First-principles data

Formula, Space group, Case, lab value, Theory, Result
ordered Si₀.₁₂₅Ge₀.₈₇₅, Pmm2, (100) in-plane biaxial strain of +2%, -, DFT-PBE, a-axis length 4.019 angstrom; unit-cell parameter b 8.283 angstrom; lattice parameter c 5.820 angstrom; ρ 4.599 g/cc; average distance from each atom to its closest neighbor 2.488 angstrom; shortest center-to-vertex distance in the Ge coordination polyhedron 2.465 angstrom
LaScHf₂O₇, C2, -, -, DFT-PBEsol, atomic volume 16 Å3/atom
In₂Al₂S₅O, C2, -2% uniaxial deformation along [100], -, DFT-PBEsol, a-axis length 10.52 angstrom; unit-cell parameter b 6.157 angstrom; lattice parameter c 6.396 angstrom; ρ 4.333 g/cc; average distance from each atom to its closest neighbor 2.245 angstrom; shortest center-to-vertex distance in the Al coordination polyhedron 2.051 angstrom
KMgNiO₆I, P312, (0001) in-plane biaxial strain of +1.2%, -, DFT-PBEsol, theoretical E_gap 1.2 eV
LuZnFeO₄, R3m, -, -, DFT-r2SCAN, theoretical E_gap 0.0 eV
trigonal Te, -, -, volume = 33.77 Å³/atom (diffraction), DFT (LDA), atomic volume 32 Å3/atom
ε-ZrH₂, -, under an applied pressure of 8 GPa, -, DFT-r2SCAN, N(E) within ~0.2 eV of EF 0.172 states/eV per atom
HfTiO4, P-4m2, -, "HfTiO4 (orthorhombic alpha-PbO2 type, disordered, Pbcn): formation enthalpy = -2034 kJ/mol, or -3.513 eV/atom (powder, 298 K, oxide-melt solution calorimetry with tabulated oxide enthalpies)", DFT-PBE, formation energy -3.2 eV/atom